| formula | symmetry | theory | result | experimental value |
|---|---|---|---|---|
| Bi$_2$Sr$_2$O$_3$Se$_2$ | #5 | DD-r2SCANH with spin-orbit coupling | DD-r2SCANH minimum direct gap minus fundamental gap 0.06 eV | - |
| iron(II) titanate | #9 | r2SCANh | total magnetic moment per atom 0.00 μB/atom | - |
| U$_{14}$Gd$_2$O$_{31}$ | #42 | r2SCAN+U | volume 14.0 A^3/atom | - |
| Ruddlesden–Popper PbCs$_2$I$_4$ | - | r2SCAN+rVV10 | computed direct band gap 2.05 eV | - |
| CoLuC | #131 | r²SCAN | volume 14.2 A^3/atom | - |
| FeMn$_4$B$_2$P | #140 | r²SCAN | density ρ 6.83 g cm⁻³; formation energy with respect to competing phases -14 meV/atom; cohesive energy per atom 4.62 eV/atom; density of states at the Fermi level 0.41 per eV per atom | - |
| lithium carbonate | #8 | r2SCAN+rVV10 | computed band gap E$_g$ 5.55 eV | Li2CO3 (C2/c): optical gap = 7.5 eV (roughly, between 7.1 and 7.6 eV by the onset's assumed shape, at 295 K, by reflection electron energy loss spectroscopy) |
| Cr$_3$CaCs$_4$Cl$_{12}$ | #204 | r²SCAN | total magnetic moment per atom 0.60 μB/atom | - |